Calculated properties

We ran r2SCAN on a random alloy of Zn0.756Sn0.244S [F-43m] (remark: The cell didn't keep the structure that is given, since its atoms moved up to 1.7 Å from their sites, so its values are those of a distorted form) and found that its E_mix is 23.1 meV/atom, its interaction parameter of mixing Ω_mix is 0.250 eV per shared site, its crystal density is 4.26 g cm⁻³ and its relative volume deviation from Vegard's law is -4.6 %.
When the (100) face of monoclinic RuSbTe [P2_1, No. 4] (top layer SbTe, then 2 Ru) is calculated with r2SCAN, the surface LUMO depth below the bulk conduction band minimum is 0.87 eV and the scalar surface stress ½ Tr f (positive if tensile) is 0.2 N/m.
When Li on Sr's site in SrAu2S2 [I41/amd] (in the growth that favours it most) is calculated with r2SCAN+rVV10 with HSE06 band edges, the formation energy for EF in the middle of the band gap is 0.31 eV.
When the (001) face of orthorhombic SbO(AsO4) [P2_12_12_1, No. 19] (top layer 2 O, then Sb) is calculated with r2SCAN, the surface energy γ is 1.05 J/m^2.
We ran DD-RSH-CAM on a Si-on-Zn antisite in chalcopyrite ZnSiAs2 and found that its (2+/1+) double donor level above the valence band is 1.09 eV, its (2+/1+) double donor level below the conduction band is 0.68 eV, its (1+/0) donor level above the valence band is 1.33 eV and its (1+/0) donor level below the conduction band is 0.44 eV.
We ran r2SCAN on Pt migration by the interstitial mechanism in ZnSe (zinc-blende, charge 0) (remark: this method missed its lab check) and found that its 3D migration barrier is 0.66 eV.
We ran r2SCAN on rhombohedral RhBO3 [R-3c, No. 167] and found that its energy above the convex hull is 0.0 meV/atom, its atomisation energy per atom is 5.79 eV/atom and its crystal density is 5.96 g cm⁻³.
When the (001) face of tetragonal intermetallic Sr5In3 [I4/mcm, No. 140] (top layer half a plane of In, then 2 Sr) is calculated with r2SCAN, the work function is 2.95 eV.
We ran r2SCAN+rVV10 on PdAsTe4 [P2/m] and found that its layer height h from lowest to highest nucleus is 3.33 Å, its center-to-center distance between adjacent layers in the bulk is 6.09 Å and its shortest interlayer contact is 3.42 Å.
When the (310) face of orthorhombic Mg2CdTeSe2 [Cmc2_1, No. 36] (top layer MgCdTeSe, then MgSe, from the bulk band edges) is calculated with HSE06, the electron affinity χ is 3.71 eV.
We ran r2SCAN+rVV10 on the (20-1) face of monoclinic Bi2AsS2 [C2/m, No. 12] (top layer Bi, then S) and found that its scalar surface stress ½ Tr f (positive if tensile) is 0.0 N/m.
We ran r2SCAN on the (01-11) face of trigonal cobalt gallium germanide Co2Ga2Ge [P-3m1, No. 164] (top layer Ga, then Co) and found that its outward relaxation of surface Ga atoms relative to the slab center is -0.16 Å.
We ran r2SCAN on the (110) face of tetragonal intermetallic Cr2Al [I4/mmm, No. 139] (top layer Cr2Al, then Cr2Al) and found that its scalar surface stress ½ Tr f (positive if tensile) is -0.9 N/m.
When orthorhombic CeSi2P6 [Cmc2_1, No. 36] is calculated with r2SCAN, the cell volume per atom is 20.7 Å³/atom.
When a Li vacancy in orthorhombic lithium aluminum oxide Li5AlO4 [Pbca, No. 61] (Wyckoff 8c, x = 0.14, y = 0.1, z = 0.39, in the chemical potential limit that most favors the defect) is calculated with r2SCAN with HSE06 band edges (remark: further charges may be stable), the formation energy E_f of the defect with charge 0 for a Fermi level at the top of the valence band is 1.68 eV and the formation energy E_f of the defect with charge -1 for a Fermi level at the top of the valence band is 3.64 eV.
We ran r2SCAN+U+rVV10 on orthorhombic FeInO2Cl2 [Pmm2, No. 25] and found that its center-to-center distance between adjacent layers in the bulk is 8.00 Å and its shortest interlayer contact is 3.65 Å.
When the (100) face of tetragonal barium palladium fluoride BaPdF4 [I4/mcm, No. 140] (top layer 2 F, then BaPd) is calculated with r2SCAN, the outward relaxation of surface F atoms relative to the slab center is -0.15 Å.
We ran r2SCAN on orthorhombic GdAlO3 and found that its calculated energy band gap is 4.82 eV. When it is measured, the optical gap is 7.08 eV (host exciton energy).
When the (110) face of tetragonal intermetallic Mn5Sn7 [I4mm, No. 107] (top layer half a plane of Sn, then Sn) is calculated with r2SCAN, the surface energy γ is 0.84 J/m^2.
When the (001) surface of Na3AlS3 [P21/c] (ending in S over Na) is calculated with r2SCAN, the height of occupied surface states above the valence-band maximum (VBM) is 0.20 eV, the surface LUMO depth below the bulk conduction band minimum is 0.14 eV and the scalar surface stress ½ Tr f (positive if tensile) is 0.1 N/m.
We ran r2SCAN on the (100) face of tetragonal hafnium titanium oxide HfTiO4 [I4_1md, No. 109] (top layer O, then HfTiO2, from the bulk band edges) and found that its ionization potential is 7.43 eV.
We ran r2SCAN+rVV10 on the (210) face of luzonite-type InGa3As4 (top layer half a plane of Ga, then As, Ga (out of InGa) and As, from the bulk band edges) and found that its ionization potential is 4.87 eV.
When the (001) face of tetragonal intermetallic Rh2CoSn [I4/mmm, No. 139] (top layer half a plane of CoSn, then 2 Rh) is calculated with r2SCAN, the outward relaxation of surface Co atoms relative to the slab center is -0.35 Å and the outward relaxation of surface Sn atoms relative to the slab center is -0.19 Å.
When the (112) face of triclinic hafnium zirconium oxide HfZr3O8 [P-1, No. 2] (top layer 2 O, then 2 O and 2 O, from the bulk band edges) is calculated with r2SCAN, the ionization potential is 7.14 eV.
We ran HSE06 on Mg on Sc's site in ScAl7N8 [Cm] (remark: further charges may be stable) and found that its 0–0 transition energy for electron capture starting from charge state 0 is 4.48 eV, its relaxation energy E_rel (electron capture, initial charge 0) is 0.74 eV, its average phonon energy ⟨ħω⟩ for electron trapping at a defect of charge 0 is 74 meV, its lower limit on the Huang–Rhys factor for electron capture by a center of charge 0 is 10.0, its classical CC-diagram barrier to nonradiative electron trapping by a defect of charge 0 is 4.72 eV and its vertical emission energy for radiative electron capture by the 0 state is 3.74 eV.
We ran r2SCAN with HSE06 band edges on an Al-on-Y antisite in yttrium aluminium monoclinic (Y4Al2O9) (Wyckoff position 4e at (0.02, 0.1, 0.31)) (remark: further charges may be stable) and found that its (0/2-) transition level above the valence band is 5.71 eV and its (0/2-) transition level below the conduction band is 0.32 eV.
When an In interstitial in monoclinic yttrium indium sulfide YIn3S6 [P2_1/m, No. 11] (growth conditions giving the lowest defect formation energy) is calculated with r2SCAN with HSE06 band edges (remark: further charges may be stable), the formation energy E_f of the defect with charge +3 for a Fermi level at the top of the valence band is -2.67 eV, the formation energy E_f of the defect with charge +2 for a Fermi level at the top of the valence band is -1.22 eV, the formation energy E_f of the defect with charge +1 for a Fermi level at the top of the valence band is 0.26 eV and the formation energy E_f of the defect with charge 0 for a Fermi level at the top of the valence band is 2.23 eV.
We ran r2SCAN on the (110) face of cubic scandium aluminum oxide Sc6Al2O [Fm-3m, No. 225] (top layer 4 Sc, then Sc2Al2O) and found that its work function is 3.06 eV.
When a Co atom occupying a Cd lattice site in CdSiP2 chalcopyrite is calculated with HSE06, the emission linewidth at 300 K for hole capture by the -1 charge state is 0.25 eV.
We ran r2SCAN on a random alloy of CaZn2.5Pt2.5 [P6/mmm, No. 191] and found that its formation energy from the elements is -0.69 eV/atom.
We ran r2SCAN with HSE06 band edges on a Ge vacancy in trigonal AlGeP [P3m1, No. 156] (Wyckoff position 1c at (2/3, 1/3, 0.65), chemical potential limit giving the lowest defect formation energy) (remark: further charges may be stable) and found that its formation energy E_f of the defect with charge +1 for a Fermi level at the top of the valence band is 2.49 eV, its formation energy E_f of the defect with charge 0 for a Fermi level at the top of the valence band is 2.20 eV, its formation energy E_f of the defect with charge -1 for a Fermi level at the top of the valence band is 2.94 eV and its formation energy E_f of the defect with charge -2 for a Fermi level at the top of the valence band is 4.19 eV.
We ran r2SCAN with HSE06 band edges on a S-on-As antisite in orthorhombic Ga5As3S3 [Pmm2, No. 25] (Wyckoff 1c, x = 0.5, y = 0, z = 0.26, in the chemical potential limit that most favors the defect) and found that its formation energy for EF in the middle of the band gap is 0.52 eV.